Formula; Symmetry; Case; experiment; Theory; Remark; Result
Sc2TaNbO8 (scandium tantalum niobium oxide); P2; -; -; DFT-HSE06; -; theoretical bandgap energy 5.4 eV
Cs2P2SO5; Imm2; +1% biaxial strain in the (001) plane; -; DFT-r2SCAN; without LO-TO splitting; top zone-centre optical mode 1254 1/cm
Ge1 Ni4 Si1; P4/mmm; -; -; r2SCAN+rVV10; -; formation energy from the elements -0.3 eV/atom
intermetallic Er2Ni2Al; Immm; -; -; DFT-PBEsol; -; "mean density of states in a window of roughly ±0.2 eV centred on E_F 2.899 states/eV per atom; spin polarization around the Fermi energy -75.52 %; max. atomic spin moment m_s 2.545 Bohr magnetons"
ScNbO4 (scandium niobium oxide); F-43m; -; ScNbO4 (monoclinic wolframite-type, P2/c): band gap = 4.8 eV (powder, UV-vis diffuse reflectance); vdW-DF3-opt1; -; theoretical bandgap energy 4.4 eV
Pd3PtSn4; Pm; -; -; revTPSS; doubtful: it includes the strain energy of another functional's geometry; mixing energy relative to PdSn and PtSn in the Pnma structure -6.863 meV per atom
KSnP (potassium tin phosphide); R3m; -; -; DFT-r2SCAN; -; cell volume per atom 30 Å^3/atom
intermetallic SrHfPt; P4/nmm; -; -; DFT-r2SCAN; -; "ab-plane electron-phonon resistivity at room temperature 23.25 μΩ cm; phonon-limited resistivity along the c axis at room temperature 171.5 μΩ cm; e-ph coupling constant 0.330; conduction-electron mean free path at room temperature 6.393 nm"
KNbO3; Amm2; +2.4% biaxial strain in the (001) plane, other dimensions held; -; DFT-HSE06; -; theoretical bandgap energy 3.5 eV
FePbF6 (iron lead fluoride); R-3; in the unit cell of FeSnF6; -; MS-PBEl; -; total magnetic moment per atom 0.5 μB/atom
Ta2NbWC2 (tantalum niobium tungsten carbide); P3m1; -; -; DFT-r2SCAN; -; "lattice constant a 3.102 Å; lattice parameter c 9.724 Å; density ρ 13.58 g/cm3; mean nearest-neighbour (NN) spacing 2.166 Å"
SrRhAl4Si2 (strontium rhodium aluminum silicide); P4/mmm; -; -; DFT-PBEsol; -; cell volume per atom 18 Å^3/atom
ZnZrO3 (zinc zirconium oxide); R3c; -; -; DFT-r2SCAN; -; "density ρ 5.815 g/cm3; mean nearest-neighbour (NN) spacing 2.009 Å; lattice constant a 5.304 Å; lattice parameter c 14.39 Å; mean distance d_avg of the 3 nearest atoms from the Zr site 2.054 Å"
CsRb2InBr4 (cesium rubidium indium bromide); P2/m; uniaxial strain ε = +3.6% along [010]; -; DD-r2SCANH; -; theoretical bandgap energy 5.3 eV
intermetallic LiHfPtGa; F-43m; -; -; DFT-r2SCAN; -; theoretical bandgap energy 1.6 eV
Cs2KCo3Se6 (cesium potassium cobalt selenide); C2/m; -2.4% equibiaxial strain in (100); -; DFT-HSE06; -; lowest Γ-point phonon frequency excluding acoustic modes (imaginary reported as negative) 57.36 1/cm
Sc2TlO4F; C2/m; -; -; DFT-r2SCAN; -; "transverse wave speed c_T in a polycrystalline solid 2.579 km/s; Debye temperature from elastic wave velocities 383.9 K"
intermetallic La4NiIn3; Pmm2; -; -; r2SCAN+rVV10; -; mean density of states in a window of roughly ±0.2 eV centred on E_F 0.895 states/eV per atom
intermetallic CaLa2Zn3; P4/mmm; -; -; AM05; -; formation energy from the elements -0.2 eV/atom
Br6 Cu2 Te1; R-3; uniaxial strain ε = -2.4% along [1-100]; -; HSE06+D3; without LO-TO splitting; top zone-centre optical mode 198 1/cm
Sr2SnS4; Ama2; -; "a = 9.977, b = 10.311, c = 7.243 Å (powder X-ray diffraction, on the paper's own axes); Sr2SnS4 (orthorhombic): density = 3.76 g/cm³ (X-ray density)"; DFT-HSE06; -; "lattice constant a 10.04 Å; lattice parameter b 10.48 Å; lattice parameter c 7.292 Å; density ρ 3.655 g/cm3; mean nearest-neighbour (NN) spacing 2.543 Å; average bond length from Sr to its 7 closest atoms 3.149 Å"
Br2 I2 Mo1 O1; C2/m; +0.75% equibiaxial strain in (001); -; DFT (LDA); -; "mean density of states in a window of roughly ±0.2 eV centred on E_F 0.257 states/eV per atom; E_strained − E_unstrained 1.366 meV per atom; ⟨σ_∥⟩ (tension positive) 1.151 GPa"
Ge3 Si2 Sn1; Cm; -; -; rVV10; -; cell volume per atom 25 Å^3/atom
Y2InN (yttrium indium nitride); P63/mmc; -; -; LAK; -; theoretical bandgap energy 0.0 eV